Computed values

Within MS-PBEl, the beryllium lead sulfide Be$_{3}$PbS$_{4}$ (space group #215) is found to have a direction-averaged hole mass m$_{h}$ (harmonic mean) of 0.655 m0.
layered perovskite strontium pyroniobate (space group #36) (under uniaxial strain of -3% in the [100] direction, other dimensions fixed) was studied in r²SCAN, where its average electron effective mass equals 1.17 m0.
Within HSE06, scheelite-type lutetium orthovanadate (space group #88) (under uniaxial strain of +3% in the [110] direction, other dimensions fixed) is found to have a calculated band-gap energy of 4.0 eV. When unstrained LuVO4 (I41/amd) is measured, the band gap is 3.87 eV (luminescence excitation spectra).
Within r2SCAN+D3(BJ)-ATM, C8H4I2O2 (space group C2/c) is found to have an average electron effective mass of 1.31 m0.
Sc4SnTe3 (space group Pm-3m) was studied in PBEsol, where its electronic DOS in a window of about ±0.2 eV centered on the Fermi energy equals 0.483 states/eV per atom, its modulus of rigidity (Hill average) equals 36.09 GPa, its aggregate Young's modulus Y (VRH) equals 92.50 GPa, its elastic stiffness constant C$_{11}$ equals 172.7 GPa, its elastic stiffness constant C$_{12}$ equals 19.46 GPa and its elastic stiffness constant C$_{44}$ equals 20.63 GPa.
BFe$_{6}$Si$_{2}$ (space group #189) was studied in PET-OMat-S (machine-learned potential), where its volume per atom equals 11 Å^3/atom.
BaMg$_{2}$O$_{7}$Si$_{2}$ (space group #15) (+4.5% biaxial strain parallel to (001), zero out-of-plane strain) was studied in DSH, where its calculated lowest direct bandgap equals 8.331 eV.
Within HSE06, Al$_{7}$As$_{2}$PSb$_{4}$ (space group #160) is found to have a volume per atom of 26 Å^3/atom.